Simulation summary

Q: What does r2SCAN give for MgCdZn2O4 (space group I-42m)?
A: The calculated widest band gap in the vicinity of the Fermi level is 1.321 eV and the calculated E_LUMO − E_HOMO is 1.321 eV.

Experiment gives La2MoO6 (I-42m) a band gap of 3.65 eV (powder, absorption edge from reflection spectrum).
Q: What does r2SCAN0 give for La2MoO6 (space group No. 14)?
A: The calculated widest band gap in the vicinity of the Fermi level is 4.924 eV and the calculated E_LUMO − E_HOMO is 4.924 eV.